Experimentally, RbCl (Fm-3m) has a volume of 35.60 Å³/atom (diffraction). B1 RbCl was studied in PBE+D3(BJ), where its cell volume per atom equals 36 A^3/atom.
Within PBE, NiAl (#187) (on the lattice of AgAl) is found to have an average DOS within approximately ±0.2 eV of the Fermi level of 0.680 states/eV per atom, a mean Fermi speed of 4.258 10⁵ m/s and a maximum local spin moment of 0.000 Bohr magnetons.
Within PBEsol, AlBP₂ (#160) is found to have a θD^el of 689.6 K.
Within AM05+SOC, AlB₃N₄ (#215) is found to have a harmonic mean of the directional hole effective masses of 0.658 mₑ.
Zn2SSe (P-4m2) (-2% biaxial strain in the (001) plane) was studied in PBEsol, where its aggregate shear-wave velocity VS equals 2.505 km/s and its θD^el equals 306.1 K.
In experiments on Mg0.5Zn0.5O (alloy), the band gap is 4.5 eV (film, metastable solid solution). MgZnO₂ (#160) was studied in GLLB-SC, where its theoretical band gap equals 3.9 eV.
Within PBEsol, SrAl₂Si₂ (#164) (remark: doubtful) is found to have an intraband plasma energy for polarisation parallel to the basal plane of 2.343 eV.
Within PBEsol, In₃Sn (#139) is found to have an ω_max(Γ) of the simulation cell of 109.7 cm⁻¹.